Simulation summary

Task: estimate the DFT (r2SCAN) result for Bi2 Sr1 (No. 11).
Answer: energy of formation -0.71 eV/atom

Q: What does DFT (r2SCAN) give for O5 Sc2 Ti1 (No. 36)?
A: The bulk modulus is 173 GPa.

Task: estimate the DFT (r2SCAN) result for the (012) surface of Zr2CuAs (P21/m).
Answer: work function 3.86 eV

Task: estimate the DFT (r2SCAN) result for Co1 Fe14 Mn1 (No. 65).
Answer: energy of the cheapest swap of two unlike atoms -0.18 eV

Task: estimate the r²SCAN+rVV10 result for ZnGeAsP (I212121).
Answer: density 4.83 g/cm³, energy above competing phases 6 meV/atom and cohesive energy 3.33 eV/atom

Q: What does r²SCANh give for C2 Ga1 V5 (No. 71)?
A: The energy of formation is -0.53 eV/atom.

Q: What does DFT (r2SCAN) give for a (210)-oriented Co1 Mo1 P1 surface (No. 62)?
A: The surface energy is 2.04 J/m2.

Q: What does DFT (r2SCAN) give for As2 Bi4 Se3 (No. 164)?
A: The density is 7.81 g/cm³, the energy above competing phases is 34 meV/atom and the cohesive energy is 2.71 eV/atom.

Q: What does the study of a molecule's splitting in DFT (r²SCAN, on a path from the gas that only a learned potential relaxed) give for a (0001)-oriented Ni2 Si1 Ti1 surface (No. 194) (remark: on the Ti side of (0001))?
A: The barrier to splitting gaseous H2S in r2SCAN is 0.00 eV.

Measurements on AgIn0.5Ga0.5Se2 (alloy, I-42d) find a band gap of 1.4 eV (optical transmission edge).
Task: estimate the DD-RSH-CAM with spin-orbit coupling result for ordered AgIn₀.₅Ga₀.₅Se₂ (No. 82).
Answer: computed band gap 1.53 eV

Q: What does DFT (r2SCAN) give for CaC2-type yttrium dicarbide (face: (0 0 1))?
A: The surface energy of the lowest termination of (001) is 1.16 J/m² and the work function of the lowest termination of (001) is 4.22 eV.

Task: estimate the DFT (r2SCAN) result for Sb in dilute solid solution in N2 Nb1 Ti1 (No. 123).
Answer: heat of solution of Sb on N's site 6.88 eV, heat of solution of Sb on N's site at saturation 7.12 eV and change of volume by one atom of Sb on N's site 20.8 Å³

Task: estimate the DFT (r2SCAN) result for a (101̄0)-oriented Cd3 Ir1 La3 surface (No. 148).
Answer: work function 2.90 eV

Task: estimate the DFT (r2SCAN) result for Cu1 N4 Ti6 (No. 166).
Answer: shear modulus 119 GPa and Young's modulus 299 GPa

Task: estimate the G0W0 from r²SCAN result for Cd2 Te3 Zn1 (No. 9).
Answer: computed band gap by G0W0 1.91 eV

Q: What does r²SCAN+rVV10 give for a (101) slab of Te₂O₅ (ditellurium pentoxide) (No. 4)?
A: The surface energy is 0.85 J/m2.

Q: What does DFT (r2SCAN) give for Ge23 Mn1 N24 V72 (No. 42) (remark: the magnetic order is undecided)?
A: The largest atomic moment is 3.06 μB, the magnetisation is 0.01 T and the size of the spin polarisation at Fermi level is 3 %.

Task: estimate the r²SCAN+rVV10 result for β-strontium cyanamide.
Answer: density 3.12 g/cm³, energy above competing phases -391 meV/atom and cohesive energy 5.82 eV/atom

Task: estimate the DFT (r2SCAN) result for Sr5Mn5O13 (P4/m).
Answer: elongation of the equilibrium shape 1.14, flatness of the equilibrium shape 1, share of the equilibrium shape on its main form of face 35 %, mean surface energy of the equilibrium shape 1.23 J/m², formation energy of a 5 nm particle -2.511 eV per atom and sphericity of the equilibrium shape 0.94

Q: What does hybrid DFT (HSE06) give for ordered Ba₀.₅Ca₀.₅TiO₃ (No. 123)?
A: The complexity factor of the electrons in HSE06 is 3.8, the electron mass in HSE06, in the lightest direction is 0.68 mₑ, the electron mass in HSE06, in the heaviest direction is 0.71 mₑ, the least vertical distance from the electrons' band to the next, near its edge, in HSE06 is 0.00 eV, the assured complexity factor of the electrons in HSE06 is 3.8 and the assured density-of-states mass of the electrons in HSE06 is 1.69 mₑ.

Q: What does hybrid DFT (HSE06) give for Ga2 Ge3 N8 Zn3 (No. 81)?
A: The computed least direct gap is 2.91 eV and the computed band gap with spin-orbit coupling is 2.91 eV.

Q: What does r²SCANh give for Au7 Lu1 O32 Sr20 (No. 121)?
A: The computed band gap is 2.86 eV.

As measured, CdTe (F-43m) has a band gap of 1.56 eV (zincblende, 300 K).
Task: estimate the an optimally tuned hybrid with spin-orbit coupling result for zinc blende cadmium telluride.
Answer: computed band gap 1.61 eV

Q: What does DFT (r2SCAN) give for the (110) surface of YZr2N3 (I4/mmm)?
A: The adsorption energy of whole CH4 in r2SCAN is -0.13 eV.

Task: estimate the DFT (r2SCAN) result for KDyO2 (R-3m).
Answer: depth of the self-trapped hole's level 1.43 eV and hole self-trapping energy 0.483 eV

Q: What does hybrid DFT (HSE06) give for Cu1 In1 Mg2 Se4 (No. 31)?
A: The net moment is 0.00 μB/atom.

Task: estimate the DFT (r2SCAN) result for Ba3 O8 Ti3 (No. 65) (remark: the magnetic order is undecided).
Answer: net moment 0.04 μB/atom

Q: What does DFT (r2SCAN) give for Ca1 Ge1 N1 (No. 166)?
A: The bulk modulus is 76 GPa.

Q: What does a search for surface states (r²SCAN+rVV10) give for ordered Cd₀.₅Zn₀.₅Te (No. 115) (remark: may differ on a face or cut of like energy)?
A: The computed semilocal surface band gap is 1.36 eV.

Q: What does DFT (PBEsol) give for Hf5 N6 Sc1 (No. 12)?
A: The volume is 11.3 Å³/atom.

As measured, HoZrSb (I4/mmm) has an ordered moment of 5.11 μB (powder, for Ho, 2 K, neutron diffraction).
Task: estimate the r²SCAN+rVV10 result for HoZrSb (I4/mmm) (remark: 4f moments left out; the magnetic order is undecided).
Answer: largest atomic moment 0.04 μB, magnetisation 0.03 T, size of the spin polarisation at Fermi level 8 % and lead of parallel spins over the best other order 0.0 meV per magnetic atom

Experimentally, AlPO4 (berlinite, P3121) has a shear modulus of 33 GPa (298 K, isotropic average, constant electric field).
Task: estimate the r²SCAN+U result for AlPO₄ (aluminium phosphate) (No. 62).
Answer: shear modulus 83 GPa and Young's modulus 193 GPa